Within N12, Ca₂AlCrF₁₀ [P1̄] (at 6 GPa) is found to have a highest spin magnetic moment among all atomic sites of 2.752 Bohr magnetons.
Within HSE06, BeMn₃Te₄ [P4̄m2] (remark: not the ground state) is found to have a highest spin magnetic moment among all atomic sites of 4.543 Bohr magnetons.
Sr2NiTeO6 [Immm] (spins up-up-down) was studied in HSE06, where its highest spin magnetic moment among all atomic sites equals 1.724 Bohr magnetons and its ΔE with respect to the FM-start solution equals -31.68 meV per Ni atom.
CuP2MoSe6 [C2/c] was studied in HSE06, where its highest spin magnetic moment among all atomic sites equals 2.419 Bohr magnetons.
Within WC, FeCoC [P2/m] (spins up-down-up-down) is found to have a highest spin magnetic moment among all atomic sites of 1.554 Bohr magnetons and a relative energy ΔE (FM start = 0) of 75.05 meV per Fe atom.
FeGe2F6 [P-1] (-1% biaxial strain in the (001) plane) was studied in r2SCAN+rVV10, where its highest spin magnetic moment among all atomic sites equals 3.710 Bohr magnetons.
Within r²SCAN, alpha-nickel molybdate [C2/m] (+2.4% biaxial strain in the (100) plane, other dimensions held) is found to have a highest spin magnetic moment among all atomic sites of 1.679 Bohr magnetons, a strain energy Es of 13.61 meV atom⁻¹ and an average in-plane stress (tensile positive) of 7.011 GPa. Experimentally, unstrained NiMoO4 (C2/m) has an ordered moment of 1.62 μB (for Ni, 1.5 K, neutron powder diffraction).
VSnO₄ [Pmn2₁] was studied in HISS, where its highest spin magnetic moment among all atomic sites equals 0.838 Bohr magnetons.
Within HSE06, tetragonal copper nitroprusside (FeCuC₅N₆O) (+1.6% biaxial strain in the (110) plane, other dimensions held) is found to have a highest spin magnetic moment among all atomic sites of 0.780 Bohr magnetons, a strain energy Es of 2.225 meV atom⁻¹ and an average in-plane stress (tensile positive) of 1.337 GPa.
Within v2-sregTM, Lu2CoCuO6 [R-3] (on the lattice of La2CoCuO6) is found to have a highest spin magnetic moment among all atomic sites of 0.739 Bohr magnetons.
KRbU₂O₆ [Fm3̄m] (+1% uniaxial strain along [111]) was studied in HSE06, where its highest spin magnetic moment among all atomic sites equals 0.875 Bohr magnetons.
Within SCAN, NaLi₂CrO₄ [I4̄2m] is found to have a highest spin magnetic moment among all atomic sites of 0.953 Bohr magnetons.
Within r²SCAN, NaCr₃O₆ [Cc] is found to have a highest spin magnetic moment among all atomic sites of 2.680 Bohr magnetons.
half-Heusler VCoSb (spins up-up-down-down) was studied in PBEsol, where its highest spin magnetic moment among all atomic sites equals 1.005 Bohr magnetons, its total energy difference ΔE relative to the FM-initialised state equals 52.51 meV per V atom and its density of electronic states g(E) within roughly 0.4 eV on either side of the Fermi level equals 1.286 states/eV per atom.
Within rev-vdW-DF2, H4NiO2F2 [C2/m] is found to have a highest spin magnetic moment among all atomic sites of 1.670 Bohr magnetons.
K2SrMnV2O8 [P-3m1] was studied in N12, where its highest spin magnetic moment among all atomic sites equals 4.364 Bohr magnetons.
C₅H₁₃Cl₃N₂Mn [P2₁] was studied in r2SCAN+D3(BJ), where its highest spin magnetic moment among all atomic sites equals 4.268 Bohr magnetons.
Within PBEsol, BaLaNiSbO₆ [Cm] (on the lattice of BaLaNiBiO6) is found to have a highest spin magnetic moment among all atomic sites of 1.545 Bohr magnetons.
Within PBEsol+U, AgMnInTe₃ [Cm] (spins up-up-down) is found to have a highest spin magnetic moment among all atomic sites of 4.486 Bohr magnetons and an E − E(FM start) of -8.119 meV per Mn atom.
Within DSH, TlAgMnSnI₆ [R3] is found to have a highest spin magnetic moment among all atomic sites of 4.680 Bohr magnetons and a median photon energy hν for optical transitions of 6.162 eV.
NiCo₂HfO₆ [R3] was studied in AM05, where its highest spin magnetic moment among all atomic sites equals 1.368 Bohr magnetons.
Within HSE06, Sn₂CrTe₂F₂ [P4̄m2] (remark: not the ground state) is found to have a highest spin magnetic moment among all atomic sites of 3.820 Bohr magnetons.
Rb₂CoF₄ [I4/mmm] (spins alternating (001) planes) was studied in r²SCAN, where its highest spin magnetic moment among all atomic sites equals 2.749 Bohr magnetons.
rock-salt nickel(II) oxide was studied in HSEsol (remark: not the ground state), where its highest spin magnetic moment among all atomic sites equals 1.730 Bohr magnetons. In experiments on it, the ordered moment is 1.8 μB (rock salt, for Ni, approximate).